compound	symmetry	case	measured	functional	remark	result
gahnite (Al₂O₄Zn)	-	-	volume = 9.44 Å³/atom (diffraction)	HSE	-	mean atomic volume 9.4 Å3/atom
Nb₂Pd	C2/m	-	-	r2SCAN+SOC	-	calculated band gap Eg 0.00 eV
wurtzite BP	-	-	BP (F-43m): smallest direct gap = 4.25 eV (film, photo- and electroreflectance)	HSE	-	calculated minimum vertical band gap 3.671 eV
CsH₂PdRb	R3m	-	-	RPA@r2SCAN	-	ΔEf -0.27 eV/atom
AlBN₂	Pmn2₁	under 12 GPa pressure	-	PET-OMat-S (machine-learned potential)	-	isotropic average of the lattice thermal conductivity tensor at 300 K 90.64 W m-1 K-1; isotropic average of the lattice thermal conductivity tensor at 300 K in the absence of isotopic disorder 92.87 W m-1 K-1
CuNi₇	Fm3̄m	-	-	GGA-PBEsol	-	minimum optical phonon frequency ω_min at the Γ point (imaginary modes negative) 144.7 cm^-1
MgCdCu	P4/nmm	on the lattice of MgAgCu	-	AM05	-	mean density of states in a window of roughly ±0.2 eV centred on EF 0.218 states/eV per atom
LaCo3Pd2	Cmmm	-3% uniaxial strain along [010]	-	r²SCAN	-	calculated band gap Eg 0.00 eV
cubic InN	-	under 7.5 GPa pressure	InN (F-43m): highest zone-centre phonon = 457 cm⁻¹ (film, Raman scattering)	AM05	without LO-TO splitting	top zone-centre optical mode 485 cm^-1
Cu₄Te₄Ti	I4̄2m	under 8 GPa pressure	-	r²SCAN	-	calculated minimum vertical band gap 1.308 eV
Fe6BGe2	P-62m	-	-	GGA-PBEsol	-	compression modulus 199 GPa
wolframite-type MoNiO₄	-	(001) biaxial strain, ε = -3%	-	GGA-PBEsol	not the ground state	mean atomic volume 9.9 Å3/atom
ordered Sr₃Mg₁.₅Zn₀.₅Cu	Cmmm	-	-	r²SCAN	-	mean Cu–neighbor distance (8 nearest neighbors) 3.296 Å
Co₃Ga₄Mn	P4/mmm	-	-	HISS	doubtful; without LO-TO splitting	top zone-centre optical mode 210 cm^-1
ZrPtAl	P-62m	-	-	SOGGA	-	mean density of states in a window of roughly ±0.2 eV centred on EF 0.420 states/eV per atom
LaLuO₆Y₂	P3m1	-	-	GGA-PBEsol	without LO-TO splitting	top zone-centre optical mode 547 cm^-1